Simulation summary

Within r²SCAN+SOC, Ba4Zn6TlCdSn8 (I-42m) is found to have a density of states within about 0.4 eV of the Fermi energy of 0.267 states/eV per atom. W3GaC2 (P6_3/mmc, hexagonal) was studied in AM05, where its cell volume per atom equals 12 A^3/atom. CoAu5Ga2Bi2 (P3m1, trigonal) was studied in GGA-PBEsol, where its unit-cell parameter a equals 4.341 Å, its c-axis lattice parameter equals 12.57 Å, its crystallographic density Dx equals 12.96 g/cc and its mean distance to the closest neighbouring atom equals 2.649 Å. Within LDA, IrNi3Si2 (P-6m2, hexagonal) (remark: doubtful: it includes the strain energy of another functional's geometry) is found to have an enthalpy of formation of -0.5 eV atom⁻¹. Within r²SCAN, cadmium metatantalate (CdTa2O6) (P4_2/mnm, tetragonal) is found to have a compression modulus of 205 GPa. bismuth phosphide (BiP) (P2_1/m, monoclinic) (at 0.5 GPa) was studied in HSE06 (remark: doubtful: it includes the strain energy of another functional's geometry), where its relative enthalpy ΔH vs. the C2/m polymorph equals 40.95 meV/atom. A two-dimensional crystal of ordered WS1.5Te0.5 was studied in HSEsol, where its theoretical band gap Eg equals 2.2 eV. Within r²SCAN+D3(BJ), Zr5SSe5Te4 (P3m1, trigonal) is found to have a crystallographic density Dx of 5.663 g/cc, a mean distance to the closest neighbouring atom of 2.743 Å, a unit-cell parameter a of 3.838 Å, a c-axis lattice parameter of 32.03 Å and an average distance from the Zr site to its 6 nearest neighbors of 2.763 Å. Within GGA-PBEsol, Pt2VTeSe5 (Cm, monoclinic) is found to have a compression modulus of 48 GPa. Within GW (G₀W₀@r²SCAN), KNCO (R3m) is found to have a theoretical band gap Eg of 7.8 eV. Within EAM (force field), MoWCo4Ni2 (Cmmm, orthorhombic) (-2.4% biaxial strain in the (010) plane) (remark: doubtful: it relaxed to a cell whose proportions differ from the given one's by over 8%) is found to have a cell volume per atom of 12 A^3/atom. Experimentally, ZnO (phase not stated) has a band gap of 3.37 eV (intrinsic ZnO). Within r²SCAN0, B1 zinc oxide is found to have a theoretical band gap Eg of 3.7 eV. Sb2Se2Te (R-3m, rhombohedral) (+2% uniaxial strain along [0001]) was studied in TASK, where its theoretical band gap Eg equals 1.0 eV. Nb4Co3Ni3Cu2 (Pm, monoclinic) was studied in GGA-PBEsol, where its enthalpy of formation equals -0.1 eV atom⁻¹. K2MgGeS4 (I-42m, tetragonal) was studied in HSE06, where its electron effective mass equals 0.68 m_e. Experiment gives CH3N3O2S (P-1) a volume of 11.45 Å³/atom (120 K, diffraction). CH3N3O2S (P-1) was studied in r²SCAN+rVV10, where its cell volume per atom equals 11 A^3/atom.